First-principles data

r2SCAN+D4 gives cubic KTaO$_{3}$ (Pm-3m) (remark: the highest polar mode's) a TO phonon frequency at Γ of 535 cm-1.

revTPSS gives siderite (FeCO3) (R-3c) a unit-cell edge length a of 4.685 angstrom and a unit cell dimension c of 15.234 angstrom. Experimentally, it has a = 4.691, c = 15.379 Å (calcite type).

r2SCAN+rVV10 predicts that rhombohedral Tl$_{3}$AsSe$_{3}$ (R3m) has a calculated direct gap E$_{g}$^dir of 0.74 eV. Experimentally, Tl3AsSe3 (R3m) has a band gap of 1.3 eV.

PBE+D3 predicts that FeSO4 (Pnma) (remark: D3 may have made this false; in its own antiferromagnetic order) has a net magnetic moment μ of 0.0 μ_B/atom.

r2SCAN+rVV10 gives rock-salt BaTe (Fm-3m) a unit-cell edge length a of 7.016 angstrom. As measured, it has a = 7.005 Å (B1).

optB88-vdW predicts that C15 ZrCr2 (Fd-3m) has a m$_{spin}$(Cr) of 0.00 μB.

B3LYP predicts that fluorite-type SrF$_{2}$ has a B$_{0}$ of 68 GPa. When it is measured, the bulk modulus is 74 GPa.

PBEsol predicts that NaCl-type YbSe has a volume of 24 Å³ per atom. As measured, it has a volume of 26.09 Å³/atom (diffraction).